Simulation summary

O4SiSn [P312, No. 149], P312 order with 88% unlike pairs / HSE / energy of formation -2.15 eV per atom
Ru7Zr [Fm-3m, No. 225] / r²SCAN / density 11.54 g/cm³ / mean distance to the nearest neighbour 2.729 Å / lattice constant a 7.718 Å / mean distance from the Ru site to its 12 nearest neighbours 2.729 Å
NiW8 [I4/mmm, No. 139] / EAM (force field) / shear modulus (Hill average) 140.3 GPa / Young's modulus (Hill average) 358.7 GPa / elastic constant C11 427.0 GPa / elastic constant C12 186.2 GPa / elastic constant C13 182.9 GPa / elastic constant C33 468.7 GPa
As2Cs4CuIn [C2/m, No. 12] / WC / density of states within about 0.2 eV of the Fermi level 0.819 states/eV per atom
C5H6O2 [P21/c] / r²SCAN+D3(BJ) (remark: doubtful: two programs disagree under rVV10) / volume 8.5 Å³ per atom [measured: volume = 9.14 Å³/atom (163 K, diffraction)]
AsSc4Te2Ti [P2/m, No. 10] / r²SCAN (remark: not the ground state) / mean distance from the Ti site to its 6 nearest neighbours 2.948 Å
HfN2S2Y2 [I4/mmm, No. 139] / RPA@r²SCAN (remark: doubtful: it includes the strain energy of another functional's geometry) / energy of formation -2.01 eV per atom
C10H8N2S2 [P2_1/c, No. 14] / rVV10 / mean electron mass 1.62 electron masses
Ni3Sc2 [Cmce, No. 64] / LDA / volume 14.1 Å³ per atom
full-Heusler Co2GaMn, -0.8% uniaxial strain along [110] / GGA-PBEsol / density 9.040 g/cm³ / mean distance to the nearest neighbour 2.432 Å / shortest distance from Ga to its first shell of neighbours 2.432 Å / longest distance from Ga to its first shell of neighbours 2.441 Å / mean transverse strain 0.259 %
Ag2HgSe2SiTe2 [Pm, No. 6], -1.2% uniaxial strain along [001] / r²SCAN / lattice constant a 7.422 Å / lattice constant b 8.692 Å / lattice constant c 7.453 Å / density 6.262 g/cm³ / mean distance to the nearest neighbour 2.496 Å / shortest distance from Si to its first shell of neighbours 2.282 Å
As4CdGa2Sn [I-42m, No. 121] / HSE / computed band gap 0.57 eV
BeSiP2 [Amm2] / HSE / computed smallest direct gap 0.944 eV
Pb3S5SnZn [R3m, No. 160], on the lattice of Pb3CdSnS5 / HSE / mean distance to the nearest neighbour 2.770 Å / mean distance from the Zn site to its 6 nearest neighbours 2.737 Å
CoFePd4Pt10 [C2/m, No. 12] / r²SCAN / net moment 0.53 μB per atom
NiAs-type TiSb [P63/mmc] / LDA (remark: doubtful) / mean Fermi velocity 1.856 10⁵ m/s
CGeSn [Ima2, No. 46] / GGA-PBEsol / volume 17.7 Å³ per atom
Ti2Co4ZnAl [P4/mmm] / r²SCAN / density of states within about 0.2 eV of the Fermi level 0.505 states/eV per atom
Ag2SiTe3 [Cm, No. 8], +2.25% shear strain between [100] and [010] / r²SCAN / density of states within about 0.4 eV of the Fermi level 0.358 states/eV per atom / energy relative to the unstrained cell 0.216 meV/atom / shear stress 0.099 GPa
B2Br5Cl [Pm, No. 6], at 2 GPa / HSE06+D3 / computed band gap 4.73 eV
C5HfNb2Si2 [P3m1, No. 156] / GGA-PBEsol / volume 12.8 Å³ per atom
Pb2S3 [P2_1/c, No. 14], at 2 GPa / r²SCAN / volume 25.9 Å³ per atom
AlCrPt6 [P4/mmm, No. 123], on the lattice of CrPt6In / r²SCAN / net moment 0.38 μB per atom
B2InN4Sc [P4/mmm, No. 123] / PET-MAD-S 1.6 (machine-learned potential) / bulk modulus 207 GPa
CoHfNiZr [F-43m, No. 216], on the lattice of HfZrRuCo / r²SCAN / elastic Debye temperature 303.1 K
lead orthogermanate [P2_1/c, No. 14] / r²SCAN / mean electron mass 0.82 electron masses
HfSeTe3 [Ama2, No. 40] / MS2 / density of states within about 0.2 eV of the Fermi level 0.180 states/eV per atom
InSnO3 [P-31m] / GGA-PBEsol / lowest optical phonon at the zone centre (negative if imaginary) 96.47 cm⁻¹
FePPdPt4 [P4/mmm, No. 123] / SevenNet-0 (machine-learned potential) / volume 15.1 Å³ per atom
Co3Mn4Ni [P4/mmm, No. 123] / PET-OMat-S (machine-learned potential) / elastic constant C44 106.8 GPa / Poisson's ratio (Hill average) 0.281 / longitudinal speed of sound in a polycrystal 5.843 km/s / transverse speed of sound in a polycrystal 3.224 km/s / elastic Debye temperature 469.6 K
Co2GaLa [P6_3/mmc, No. 194], on the lattice of LaPd2Ga / GGA-PBEsol (remark: doubtful) / density of states within about 0.2 eV of the Fermi level 1.062 states/eV per atom
CdHg2Se6Zn3 [Pmm2, No. 25] / PET-MAD-S 1.6 (machine-learned potential) / volume 25.9 Å³ per atom